Calculated properties

Calculations on In3Ga2Sb5 (R3m) (+1.5% biaxial strain in the (0001) plane) with MACE-MPA-0 (machine-learned potential) yield an energy difference ΔE with respect to the unstrained lattice of 4.184 meV/atom and an average in-plane stress (σxx + σyy)/2 (tensile > 0) of 1.300 GPa.
Calculations on SiGe (Cm) with PET-OMat-S (machine-learned potential) yield an E_f of 0.02 eV/atom.
Calculations on PdPtS2 (R3m) with rev-vdW-DF2 yield a volumetric mass density of 8.616 g/cm³, a mean nearest-neighbour distance of 2.329 angstrom, a lattice constant a of 3.603 angstrom, a length of lattice vector c of 18.80 angstrom and a S-site bond length averaged over the 3 nearest neighbours of 2.329 angstrom.
With PET-OMAD-S (machine-learned potential), we obtain for YAlB2N4 (R3m) a volume of 9.5 Å^3/atom.
Calculations on GaAl2BN4 (P3m1) with DFT (PBE) yield an electron effective mass of 0.31 m0.
With DFT (PBE), we obtain for RbAu3NI (P3m1) (remark: doubtful) a DOS near EF (about ±0.2 eV) of 0.036 states/eV per atom.
Calculations on delta′-NbN (started as NiAs type) with DFT (r2SCAN) yield a transverse sound velocity vt of the polycrystalline aggregate of 4.641 km/s and a θD from elastic constants of 694.7 K. In the lab, NbN (hexagonal epsilon-NbN, P63/mmc) shows a transverse speed of sound of 4.91 km/s (ceramic, 300 K, ultrasonic interferometry) and a Debye temperature of 738 K (ceramic, 300 K, from elastic constants, ultrasonic interferometry).
Calculations on Pb2TeO5 (C2/m) with PBE0@PBE yield a theoretical Eg^dir of 3.715 eV.
Calculations on Ga2Al2SbAs3 (Cm) with PET-OMat-S (machine-learned potential) yield a G_VRH of 36.20 GPa, an E_Hill of 89.97 GPa, a Hill-averaged Poisson ratio of 0.242, an empirically predicted hardness HV of 5.467 GPa, a longitudinal sound velocity vl (polycrystalline) of 4.886 km/s and a transverse sound velocity vt of the polycrystalline aggregate of 2.849 km/s.
Calculations on hexagonal-diamond Ge with GFN1-xTB (tight binding) yield an elastic constant C44 of 27.24 GPa.
Calculations on Ga2NP (P3m1) (at 10 GPa) with PBE+D3(BJ) yield a DOS near EF (about ±0.2 eV) of 0.075 states/eV per atom.
With DFT (PBEsol), we obtain for SrCaTi2O6 (Imm2) an E_f of -3.27 eV/atom.
Calculations on TlBr (Pm-3m) (on the lattice of TlCl) with DFT (PBE) yield a theoretical Eg^dir of 1.663 eV. In the lab, unstrained TlBr (CsCl structure, Pm-3m) shows a smallest direct gap of 3.02 eV (4.2 K, X6+ to X6-).
Calculations on Al3B5N8 (Amm2) (at 2 GPa) with PBEsol+D3(BJ) yield a theoretical Eg^dir of 2.741 eV.
With DFT (PBE), we obtain for Sr2PH (P4/mmm) (on the lattice of Sr2AsH) (remark: doubtful: differences from other cells or methods may come from unequal k-meshes, smearings or other settings) a bulk elastic modulus of 30 GPa.
With SevenNet-l3i5 (machine-learned potential), we obtain for Fe3CoPt3Ni5 (Pmm2) (-2.25% biaxial strain in the (001) plane) a volume of 12.3 Å^3/atom.
Calculations on MoRuN (I-4m2) (at 4 GPa) with r²SCAN+rVV10 yield a DOS near EF (about ±0.2 eV) of 0.779 states/eV per atom.
With DFT (PBE), we obtain for CrSi2 (Fm-3m) a DOS near EF (about ±0.2 eV) of 0.660 states/eV per atom, an average Fermi velocity of 4.839 10⁵ m/s, a spin polarisation near the Fermi level of -7.72 %, a maximum spin magnetic moment on a single atom of 2.460 μB and an E − E(P6422) of 533.6 meV/atom.
Calculations on rock-salt GeTe with DFT (r2SCAN) yield a theoretical Eg^dir of 0.182 eV.
With PBE0@PBE, we obtain for SnGeO4 (Pnc2) (+1.5% biaxial strain in the (001) plane) a theoretical energy gap of 3.58 eV.
Calculations on GaAlP2 (P3m1) (+1% uniaxial strain along [0001]) with PBE+D3(BJ) yield a directionally averaged hole effective mass (harmonic mean) of 0.321 m0, an energy difference ΔE with respect to the unstrained lattice of 1.026 meV/atom and a uniaxial stress σ (positive in tension) of 1.669 GPa.
Calculations on In4AsSb3 (P-43m) with PET-OMat-S (machine-learned potential) yield an E_f of -0.13 eV/atom.
With LAK, we obtain for Sn2SeTe3 (P3m1) a DOS near EF (about ±0.2 eV) of 0.476 states/eV per atom.
With DFT (r2SCAN), we obtain for omega-Zr (P6/mmm) a wavenumber of the lowest-lying optical phonon at the Brillouin zone centre (negative if imaginary) of 89.58 cm-1.
With DFT (PBEsol), we obtain for cubic WO3 (-3% biaxial strain in the (110) plane) a volume of 13.3 Å^3/atom. In the lab, unstrained WO3 (P21/c) shows a volume of 13.22 Å³/atom (diffraction).
Calculations on HfTiO4 (Pmmm) (+1.5% uniaxial strain along [010], other dimensions held) with DFT (PBE) yield a theoretical energy gap of 1.82 eV. When HfTiO4 (orthorhombic, Pbcn) is measured, the optical gap is 3.42 eV (film, as deposited, indirect allowed transition, XPS Hf:Ti 0.48:0.52, optical absorption).
With DFT (PBEsol), we obtain for β-tridymite SiO2 (+4.5% shear strain between [1-100] and [11-20]) a mean nearest-neighbour distance of 1.608 angstrom, a min. O–1NN distance of 1.605 angstrom and a distance from O to its farthest first-shell neighbor of 1.616 angstrom.
Calculations on NaSbSe2 (R-3m) with DFT (r2SCAN) yield an E_f of -0.73 eV/atom.
With DFT (LDA), we obtain for TiSe2 (P-3m1) (on the lattice of SnSe2) a bulk elastic modulus of 13 GPa.
Calculations on GeSnSe2Te (R3m) with rVV10 yield an E_f of -0.21 eV/atom.
With AM05, we obtain for Ag2SnBr4Cl2 (I4/mmm) an E_f of -0.39 eV/atom.
With DFT (PBE), we obtain for ScGaN2 (P3m1) a G_VRH of 58.48 GPa, an E_Hill of 154.7 GPa, an elastic constant C11 of 242.8 GPa, an elastic constant C12 of 106.3 GPa and an elastic constant C13 of 105.5 GPa.